Calculated properties

Calculations on FeCrAs [P4/nmm, No. 129] with GGA-PBEsol (remark: doubtful) yield an E_form of -0.14 eV atom⁻¹. Calculations on Sn5Si3 [P-43m] with MS2 (remark: doubtful: it includes the strain energy of another functional's geometry) yield an E_form of 0.18 eV atom⁻¹. With r²SCAN, we obtain for ordered InP0.8As0.2 [Imm2, No. 44] (remark: doubtful: it includes the strain energy of another functional's geometry) an E_form of -0.37 eV atom⁻¹. With GGA-PBE, we obtain for Sc2PBrCl2 [P4/mmm, No. 123] an E_form of -1.51 eV atom⁻¹. With rev-vdW-DF2, we obtain for ordered Sn0.5Ge0.5S [P2_1/m, No. 11] an E_form of -0.48 eV atom⁻¹. Calculations on nickel monosilicide (NiSi) [Pmmn, No. 59] with vdW-DF-C09 (remark: doubtful: it includes the strain energy of another functional's geometry) yield an E_form of -0.51 eV atom⁻¹. In experiments on NiSi (Pnma), the formation enthalpy is -86.3 kJ/mol, or -0.447 eV/atom. With TPSS, we obtain for Nb4Ta2AsP5 [Imm2, No. 44] (remark: doubtful: it includes the strain energy of another functional's geometry) an E_form of -0.94 eV atom⁻¹. Calculations on BiAgSCl2 [Cmcm, No. 63] with PET-OMat-S (machine-learned potential) yield an E_form of -0.72 eV atom⁻¹. With MACE-MPA-0 (machine-learned potential), we obtain for ordered Hf0.2Ti0.8N [I4/m, No. 87] an E_form of -1.78 eV atom⁻¹. Calculations on ordered Cd0.5Zn0.5Te [P3m1, No. 156] with GGA-PBEsol yield an E_form of -0.37 eV atom⁻¹. Calculations on Pd3PtGe4 [Cmc2_1, No. 36] with GGA-PBEsol yield an E_form of -0.52 eV atom⁻¹. With DFT-LDA, we obtain for rock-salt tin monoselenide [Fm-3m, No. 225] an E_form of -0.44 eV atom⁻¹. In the lab, SnSe (Pnma) shows a formation enthalpy of -21.5 kcal/mol (298 K). With PET-OMat-S (machine-learned potential), we obtain for ordered Na0.75Li0.25Br0.5Cl0.5 [Cmm2, No. 35] an E_form of -1.77 eV atom⁻¹. Calculations on ordered Ba3Si0.5Ge0.5O5 [I-42m, No. 121] with GGA-PBEsol yield an E_form of -2.76 eV atom⁻¹. Calculations on Th4O4SeS3 [I4mm] with DFT-LDA (remark: doubtful: it includes the strain energy of another functional's geometry) yield an E_form of -3.30 eV atom⁻¹. With DFT-LDA, we obtain for beta-magnesium dichloride [P-3m1, No. 164] (remark: doubtful: it includes the strain energy of another functional's geometry) an E_form of -2.09 eV atom⁻¹. In the lab, MgCl2 (chloromagnesite, R-3m) shows a formation enthalpy of -153.28 kcal/mol. Calculations on LuNiP [F-43m] with PET-OMat-S+D3(BJ) (machine-learned potential) yield an E_form of -1.04 eV atom⁻¹. With PBE+D3(BJ), we obtain for a two-dimensional (2D) nanosheet of NbSSe [P6_3mc, No. 186] (1L) an E_form of -0.89 eV atom⁻¹. Calculations on rock-salt scandium monoselenide with PET-OMAD-S (machine-learned potential) yield an E_form of -1.70 eV atom⁻¹. With PBE+D3(BJ), we obtain for Pt2HfSe2S3Te [Cm, No. 8] an E_form of -0.67 eV atom⁻¹. Calculations on NbVW2S7Se [Pm] with PBE+D3(BJ) yield an E_form of -0.96 eV atom⁻¹. Calculations on Sn6VNb5Y [Cmm2, No. 35] with r²SCAN yield an E_form of -0.34 eV atom⁻¹. Calculations on ordered W0.5Mo0.5Se0.5TeS0.5 [P3m1, No. 156] with rev-vdW-DF2 yield an E_form of -0.43 eV atom⁻¹. With PBE+D3, we obtain for a two-dimensional (2D) nanosheet of BiSbSeTe2 [C2/m, No. 12] (1L) an E_form of -0.17 eV atom⁻¹. Calculations on copper aluminate spinel with SevenNet-0 (machine-learned potential) yield an E_form of -2.32 eV atom⁻¹. In experiments on CuAl2O4 (Fd-3m), the formation enthalpy is -1824 kJ/mol (powder, DSC of the reaction with CO). With GGA-PBE, we obtain for Mg3Sr [P6_3/mmc, No. 194] an E_form of -0.01 eV atom⁻¹. Calculations on ordered GeS0.25Se0.25Te0.5 [Cm, No. 8] with GGA-PBE (remark: doubtful: it includes the strain energy of another functional's geometry) yield an E_form of -0.12 eV atom⁻¹. With GGA-PBEsol, we obtain for SnTi3Na8O12 [C2, No. 5] an E_form of -2.28 eV atom⁻¹. With GGA-PBEsol, we obtain for YInTeSe [R3m] an E_form of -1.12 eV atom⁻¹. With revTPSS, we obtain for A-type Y2O3 [P-3m1] (remark: doubtful: it includes the strain energy of another functional's geometry) an E_form of -3.59 eV atom⁻¹. In the lab, Y2O3 (C) shows a formation enthalpy of -1905.3 kJ/mol (298 K). Calculations on ordered YHfZr0.5Ti1.5 [Fmm2, No. 42] with PW91 (remark: doubtful: it includes the strain energy of another functional's geometry) yield an E_form of 0.15 eV atom⁻¹. With DFT-LDA, we obtain for β-molybdenum monoboride an E_form of -0.59 eV atom⁻¹. In experiments on MoB (phase not stated), the formation enthalpy is -21 kcal/mol (298 K).